When Sr3Co3Cu5Cd4 (P63mc) is calculated with GGA-PBE, the largest local magnetic moment (spin contribution) is 1.290 μB. We ran PBE+D3(BJ) on AuNaClI (No. 25) and found that its electron effective mass is 0.24 m0. When Mg<sub>3</sub>Sb<sub>2</sub>P<sub>4</sub> (No. 215) (+1.2% biaxial strain in the (001) plane) is calculated with GGA-PBE, the calculated band-gap energy is 0.00 eV. When ReSnS<sub>2</sub>Se<sub>2</sub> (No. 156) (-3% biaxial strain in the (0001) plane) is calculated with r²SCAN+D3(BJ), the volume is 20.6 A^3/atom. We ran PET-OMat-S (machine-learned potential) on Mn2Fe3Pd7 (Fmmm) (remark: not the ground state) and found that its incompressibility is 135 GPa. We ran EAM (force field) on intermetallic Zr<sub>2</sub>Ni (No. 140) and found that its volume is 17.8 A^3/atom. When it is measured, the volume is 18.47 Å³/atom (diffraction). We ran DFT-LDA on ordered NaTa<sub>0.5</sub>Nb<sub>0.5</sub>O<sub>3</sub> (No. 148) (remark: doubtful) and found that its electron effective mass is 0.46 m0. We ran optB86b-vdW on ordered Hf<sub>0.5</sub>Zr<sub>0.5</sub>Se<sub>2</sub> (No. 115) (remark: without LO-TO splitting) and found that its highest-frequency Γ mode without LO–TO splitting is 232 cm^-1. We ran r²SCAN on zirconium tin sulfide (ZrSn<sub>3</sub>S<sub>8</sub>) (No. 166) (-0.75% biaxial strain in the (0001) plane) and found that its lowest q = 0 optical phonon frequency ν<sub>opt</sub> (minus sign if imaginary) is 25.58 cm^-1. We ran GGA-PBEsol on ordered Fe<sub>3</sub>Sn<sub>0.5</sub>Si<sub>1.5</sub>Pb (No. 156) (on the lattice of Fe6SnGe2Si3) and found that its average distance from each atom to its closest neighbor is 2.345 angstrom and its average of the 6 shortest interatomic distances from the Pb site is 2.497 angstrom. We ran GGA-PBEsol on Ge3C (P3m1) and found that its volume is 17.0 A^3/atom. We ran GW (G0W0@PBE) on TiGeO<sub>4</sub> (No. 115) and found that its calculated minimum direct band gap is 3.339 eV. When a two-dimensional crystal of SnHfSe<sub>2</sub>Te<sub>2</sub> (-1% biaxial strain in its plane) is calculated with GGA-PBEsol, the calculated band-gap energy is 0.00 eV. When CuCrSiO4 (Pnma) is calculated with PBE+U, the formation energy per atom is -2.20 eV atom⁻¹. We ran MACE-MPA-0 (machine-learned potential) on strontium lead hafnium oxide (Sr<sub>2</sub>PbHf<sub>3</sub>O<sub>9</sub>) (No. 123) and found that its volume is 14.3 A^3/atom. When intermetallic Li<sub>2</sub>CoSn (No. 164) is calculated with GGA-PBE, the formation energy per atom is -0.09 eV atom⁻¹. When barium aluminum zirconium oxide (BaAl<sub>2</sub>ZrO<sub>6</sub>) (No. 155) is calculated with HSE06@PBE, the calculated minimum direct band gap is 5.005 eV. We ran GGA-PBE on InP<sub>3</sub>O<sub>9</sub> (No. 9) (+1.6% biaxial strain in the (001) plane, other dimensions held) and found that its strain energy is 2.241 meV per atom and its mean in-plane stress (negative in compression) is 2.064 GPa. We ran GGA-PBE on niobium tungsten oxide (NbWO<sub>4</sub>) (No. 65) (-0.8% biaxial strain in the (001) plane) and found that its maximum distance from W to its first-shell neighbors is 2.050 angstrom and its lattice strain perpendicular to the (001) planes is 0.690 %. We ran GGA-PBE on yttrium palladium silicide (YPd<sub>2</sub>Si<sub>2</sub>) (No. 139) and found that its lowest q = 0 optical phonon frequency ν<sub>opt</sub> (minus sign if imaginary) is 103.1 cm^-1. We ran LDA+U on CdCl2-type CoCl<sub>2</sub> (No. 166) (+0.8% uniaxial strain along [11-20]) and found that its calculated band-gap energy is 2.76 eV. In the lab, unstrained CoCl2 (R-3m) shows an optical gap of 3.35 eV (single crystal, charge-transfer absorption edge). When CuIn<sub>3</sub>S<sub>3</sub>Te<sub>2</sub> (No. 189) is calculated with GGA-PBE, the D<sub>calc</sub> is 4.061 g/cc, the average distance from each atom to its closest neighbor is 2.457 angstrom, the cell parameter a is 9.355 angstrom, the c-axis lattice parameter is 4.098 angstrom and the average of the 2 shortest interatomic distances from the In site is 2.489 angstrom. We ran GGA-PBE on intermetallic TiW<sub>2</sub> (No. 65) and found that its maximum distance from Ti to its first-shell neighbors is 3.202 angstrom. When sodium tin oxide (Na<sub>4</sub>SnO<sub>4</sub>) (No. 2) is calculated with GGA-PBEsol, the cell parameter a is 5.874 angstrom, the cell parameter along the b axis is 5.887 angstrom, the c-axis lattice parameter is 8.847 angstrom, the D<sub>calc</sub> is 3.386 g/cc and the average distance from each atom to its closest neighbor is 2.129 angstrom. We ran r²SCAN on ordered PbZr<sub>0.5</sub>Ti<sub>0.5</sub>O<sub>3</sub> (No. 99) (remark: doubtful: it includes the strain energy of another functional's geometry) and found that its total energy with respect to the P4/mmm structure is -55.53 meV per atom. When wurtzite InSb is calculated with GGA-PBEsol, the volume is 35.1 A^3/atom. As measured, InSb (F-43m) has a volume of 33.85 Å³/atom (diffraction). We ran r²SCAN on intermetallic GdFe<sub>4</sub>Al<sub>8</sub> (No. 139) (-1.6% biaxial strain in the (001) plane) and found that its mean density of states in a window of roughly ±0.4 eV centred on E<sub>F</sub> is 0.477 states/eV per atom, its electron spin polarization in an energy window around E<sub>F</sub> is -38.48 % and its largest local magnetic moment (spin contribution) is 6.962 μB. When CsCl-type CsBr (No. 221) is calculated with PET-MAD-S 1.6 (machine-learned potential), the volume is 40.4 A^3/atom. When AgCoO2 (R-3m) is calculated with LAK, the formation energy per atom is -1.05 eV atom⁻¹. We ran GGA-PBEsol on rutile GeO<sub>2</sub> (No. 136) (+1% biaxial strain in the (001) plane) and found that its directionally averaged hole effective mass (harmonic mean) is 1.292 m0, its strain energy is 1.774 meV per atom and its mean in-plane stress (negative in compression) is 3.389 GPa. We ran PBEsol+D3 on 3R-InCuO<sub>2</sub> and found that its lowest q = 0 optical phonon frequency ν<sub>opt</sub> (minus sign if imaginary) is 114.2 cm^-1. We ran GGA-PBE on ordered W<sub>0.5</sub>Mo<sub>0.5</sub> (No. 166) (at 6 GPa) (remark: doubtful: the k-mesh, or the interpolation on it, may be too coarse) and found that its mean density of states in a window of roughly ±0.2 eV centred on E<sub>F</sub> is 0.783 states/eV per atom and its Fermi-surface average of v<sub>F</sub> is 6.633 10⁵ m/s.